Simulation summary

Within DFT-PBEsol, NaRbTeSe [P3m1, no. 156] (remark: doubtful: the cell is unstable against strain in DFT) is found to have an elastic stiffness c11 of 20.53 GPa, an elastic stiffness c12 of 21.94 GPa, an elastic stiffness c13 of -3.84 GPa, an elastic stiffness c33 of 51.76 GPa and an elastic stiffness c44 of -40.61 GPa.
Within DFT-PBEsol, CrAu₃ [Pm3̄m, no. 221] is found to have a density of states N(E) averaged over approximately E_F ± 0.2 eV of 0.489 states/eV per atom, an average band velocity magnitude at E_F of 4.802 10⁵ m/s, a spin polarization around the Fermi energy of 4.14 %, a Voigt–Reuss–Hill shear modulus of 25.47 GPa, an aggregate Young's modulus Y (VRH) of 72.49 GPa and an elastic stiffness c11 of 175.8 GPa.
Within MACE-MPA-0 (machine-learned potential), KRb3Ag4Se4 [I4mm] is found to have a lowest zone-center optical phonon frequency (negative if imaginary) of 34.59 cm-1.
Within PET-OMat-S (machine-learned potential), HfZrIr₂As₂ [P4̄m2, no. 115] is found to have a Voigt–Reuss–Hill shear modulus of 58.47 GPa, an aggregate Young's modulus Y (VRH) of 157.2 GPa, an elastic stiffness c11 of 251.9 GPa, an elastic stiffness c12 of 115.2 GPa, an elastic stiffness c13 of 138.1 GPa and an elastic stiffness c33 of 228.2 GPa.
MgHg₃Se₃Te [P3m1, no. 156] was studied in DFT-PBEsol, where its lowest zone-center optical phonon frequency (negative if imaginary) equals 18.01 cm-1.
Within HSE06+D3, α-As₂Te₃ (-1% isotropic strain within the (001) plane) is found to have a calculated band gap of 0.75 eV. Experiment gives unstrained As2Te3 (alpha, monoclinic, C2/m) a band gap of 0.46 eV.
Within DFT (LDA), Cd₃Zn₃Se₂Te₄ [Cm, no. 8] (remark: doubtful: it includes the strain energy of another functional's geometry) is found to have an enthalpy of formation of -0.32 eV per atom.
Within rVV10, BaSnO₃ [C2/m, no. 12] is found to have an enthalpy of formation of -2.22 eV per atom.
Cd₅Hg₂S₆Se [Imm2, no. 44] (under uniaxial strain of +2% in the [100] direction) was studied in PET-OMat-S (machine-learned potential), where its mean atomic volume equals 27.1 A^3/atom.
Cs3KI4 [Cmmm] was studied in r2SCAN+D4 (remark: doubtful), where its harmonic mean of the directional hole effective masses equals 1.235 m_e.
Sc₂Ti₃N₄ [P3̄m1, no. 164] was studied in PET-OMAD-S (machine-learned potential) (remark: without LO-TO splitting), where its highest phonon wavenumber at q = 0 (without LO–TO splitting) equals 604 cm-1.
KInCl₃ [R3, no. 146] (+1% isotropic strain within the (0001) plane) was studied in DFT-PBEsol (remark: without LO-TO splitting), where its highest phonon wavenumber at q = 0 (without LO–TO splitting) equals 247 cm-1.
LaIr₂Zn₂B [P4/mmm, no. 123] was studied in DFT-PBEsol, where its enthalpy of formation equals -0.53 eV per atom.
Hg2ZnSeTe2 [Imm2] (-3.6% uniaxial strain along [100]) was studied in CAM-B3LYP, where its strain energy E_s equals 7.606 meV per atom and its uniaxial stress (tension positive) equals -2.177 GPa.
V2AlC [R3m] was studied in DFT-PBEsol, where its speed of sound (longitudinal, polycrystalline) equals 8.547 km/s, its polycrystalline shear wave velocity equals 5.256 km/s and its Debye characteristic temperature from elastic data equals 760.6 K. In experiments on V2AlC (211 MAX phase, P63/mmc), the Debye temperature is 658 K (calorimetric). In experiments on V2AlC (P63/mmc), the longitudinal speed of sound is 7.989 km/s (polycrystal, ultrasonic speeds of sound) and the transverse speed of sound is 4.91 km/s (by ultrasonic pulse echo, on a polycrystal).
Within optPBE-vdW, BaCuSn₃ [I4mm, no. 107] is found to have an enthalpy of formation of -0.42 eV per atom.
Within SevenNet-l3i5 (machine-learned potential), ordered Sn₀.₃Si₀.₇ [I4̄m2, no. 119] (under uniaxial strain of -1.5% in the [110] direction) is found to have a mean atomic volume of 24.4 A^3/atom.
Within WC, Cd₃Mg₃Se₅Te [P3m1, no. 156] is found to have a calculated band gap of 0.77 eV.
Within HISS, Li₃VSe₂Te₂ [Cmm2, no. 35] is found to have a lowest zone-center optical phonon frequency (negative if imaginary) of 36.66 cm-1.
Within DFT (r2SCAN), BaCaZnIn [F4̄3m, no. 216] is found to have a mean atomic volume of 31.8 A^3/atom.
Within HSE06+D3(BJ), ordered W₀.₅Mo₀.₅S₂ [P6̄m2, no. 187] is found to have a calculated band gap of 1.37 eV. When W0.5Mo0.5S2 (alloy, P63/mmc) is measured, the band gap is 1.4 eV (photoluminescence at ambient conditions).
NaGeAs [P63mc] (on the lattice of NaGeP) was studied in hybrid DFT (HSE06), where its calculated band gap equals 1.15 eV.
SnSi₄Ge₂C [Pm, no. 6] was studied in hybrid DFT (HSE06), where its density of states N(E) averaged over approximately E_F ± 0.2 eV equals 0.066 states/eV per atom.
Within DFT-PBEsol, YGaN₂ [P4̄m2, no. 115] is found to have a calculated direct band gap of 1.746 eV.
Cd₂Sn₃O₈ [C2/m, no. 12] was studied in DFT (r2SCAN), where its enthalpy of formation equals -1.66 eV per atom.
V₃Zn₆Al₂Ga [C2/m, no. 12] (-0.75% isotropic strain within the (001) plane) was studied in optB86b-vdW, where its density of states N(E) averaged over approximately E_F ± 0.4 eV equals 0.395 states/eV per atom.
Within PBEsol+DMFT, NiCoO₂ [R3̄m, no. 166] is found to have a max. long-lived d moment (PM state) of 0.501 Bohr magnetons, a largest instantaneous d-shell magnetic moment of 1.083 Bohr magnetons and an effective mass enhancement of 2.803.
Rh₄AgLi [Pmmm, no. 47] ([010], [001] shear strain component = +1.2%) was studied in MACE-MPA-0 (machine-learned potential) (remark: without LO-TO splitting), where its highest phonon wavenumber at q = 0 (without LO–TO splitting) equals 437 cm-1.
ZrSnSeTe3 [P3m1] was studied in rev-vdW-DF2 (remark: doubtful: it includes the strain energy of another functional's geometry), where its enthalpy of formation equals -0.44 eV per atom.
LaGa₃Al [I4mm, no. 107] was studied in DFT (r2SCAN), where its mean atomic volume equals 20.7 A^3/atom.
Within hybrid DFT (HSE06), ilmenite-type MgGeO₃ (+3% isotropic strain within the (101̄0) plane) is found to have a lowest zone-center optical phonon frequency (negative if imaginary) of 188.3 cm-1.
Pb3Cl3I2Br [R3] was studied in DFT (LDA), where its K_0 equals 22 GPa.